Computed values

Within DFT-PBEsol, orthorhombic Ga3Al2AsBi4 [Imm2, no. 44] (keeping the Ga3Al2AsSb4 lattice) is found to have a density of states within about 0.2 eV of the Fermi level of 0.045 states/eV per atom.

Within DFT-PBEsol, orthorhombic V2Ti2C3N [Cmmm, no. 65] is found to have a bulk modulus of 289 GPa.

CsCl-type cobalt monosilicide was studied in DFT (LDA), where its volume equals 10.1 Å³/atom.

Within DFT-r2SCAN, trigonal Cu3LiNi8 [P-3m1, no. 164] is found to have a computed band gap of 0.00 eV.

BaPdH2 [R-3m] was studied in vdW-DF-cx, where its elastic constant C13 equals 23.93 GPa, its elastic constant C33 equals 26.61 GPa, its elastic constant C44 equals 4.67 GPa, its Poisson's ratio (Hill average) equals 0.370, its longitudinal speed of sound in a polycrystal equals 2.794 km/s and its transverse speed of sound in a polycrystal equals 1.268 km/s.

Within HISS, rhombohedral Hg4MgS4Se [R3m, no. 160] (biaxial ε_∥ = +1.6%, (0001) plane) is found to have a computed band gap of 1.16 eV.

Within DFT-PBEsol, rock-salt gallium nitride [Fm-3m, no. 225] ((111)-plane biaxial strain: -3%, cell clamped out of plane) is found to have an energy relative to the unstrained cell of 34.73 meV/atom and a mean in-plane stress, positive in tension of -21.13 GPa.

Within HISS, tetragonal Zn3AuBa [I4mm, no. 107] (remark: doubtful: it relaxed to a cell whose proportions differ from the given one's by over 8%) is found to have a density of states within about 0.2 eV of the Fermi level of 0.444 states/eV per atom.

TiPd2 [I4/mmm] was studied in DFT-r2SCAN, where its density of states within about 0.2 eV of the Fermi level equals 0.651 states/eV per atom and its mean Fermi velocity equals 3.270 10⁵ m/s.

rhombohedral SnGeO3 [R-3, no. 148] was studied in GW (G₀W₀@r2SCAN), where its computed band gap equals 3.53 eV.

Within DFT (LDA), tetragonal GaCuBe2Te4 [I-42m, no. 121] is found to have an elastic constant C13 of 47.14 GPa, an elastic constant C33 of 94.87 GPa, an elastic constant C44 of 44.97 GPa, a Poisson's ratio (Hill average) of 0.267, a longitudinal speed of sound in a polycrystal of 4.333 km/s and a transverse speed of sound in a polycrystal of 2.442 km/s.

tetragonal ScNdSi [I4/mmm, no. 139] was studied in DFT-PBEsol, where its density equals 5.160 g/cm³, its mean distance to the nearest neighbour equals 2.931 Å, its lattice constant a equals 4.216 Å and its mean distance from the Nd site to its 5 nearest neighbours equals 3.120 Å. When ScNdSi (I4/mmm) is measured, a = 4.289, c = 15.705 Å (single crystal, single-crystal X-ray diffraction).

triclinic AgYNa2I5Br [P1, no. 1] was studied in MACE-MPA-0 (machine-learned potential), where its energy of formation equals -1.33 eV/atom.

rhombohedral Y2TeH4 [R-3m, no. 166] was studied in DFT-r2SCAN, where its energy of formation equals -0.97 eV/atom.

Within r2SCANh, tetragonal Al2GaBN4 [I-42m, no. 121] ((001)-plane biaxial strain: -3%, cell clamped out of plane) is found to have a computed band gap of 4.51 eV.

tetragonal ScYS2 [P4/mmm, no. 123] was studied in DFT-HSE06, where its computed band gap equals 0.00 eV.

Within DFT-HSE06, α-zinc orthovanadate is found to have a computed band gap of 4.51 eV. In experiments on Zn3V2O8 (Cmce), the band gap is 2.96 eV (powder, UV-vis absorption edge with integrating sphere).

Within DFT-PBEsol, tetragonal CuPd [P4/mmm, no. 123] (keeping the AuCu lattice) (remark: without LO-TO splitting) is found to have a top optical phonon of 194 cm-1.

Within DFT-HSE06, hexagonal V3Zr3SiAs2 [P-62m, no. 189] is found to have a density of states within about 0.2 eV of the Fermi level of 0.220 states/eV per atom, a spin polarisation near the Fermi level of -86.41 % and a largest spin moment on one atom of 1.884 μB.

Zr2RhGe [P21/m] was studied in DFT-HSE06, where its computed band gap equals 0.00 eV.

Within vdW-DF-cx, orthorhombic GaAl2Ag3Au3Y3 [Imm2, no. 44] is found to have a volume of 19.2 Å³/atom.

orthorhombic CuAu2SrGe [Imm2, no. 44] was studied in DFT-r2SCAN, where its density equals 9.801 g/cm³, its mean distance to the nearest neighbour equals 2.656 Å, its lattice constant a equals 4.492 Å, its lattice constant b equals 4.566 Å, its lattice constant c equals 10.20 Å and its mean distance from the Cu site to its 4 nearest neighbours equals 2.614 Å.

Al3PAsSb [C222] (on the lattice of Ga3PAsSb) was studied in DFT-r2SCAN, where its computed smallest direct gap equals 1.224 eV.

Within DFT-PBEsol, AlB2P3 [P3m1] (remark: without LO-TO splitting) is found to have a top optical phonon of 746 cm-1.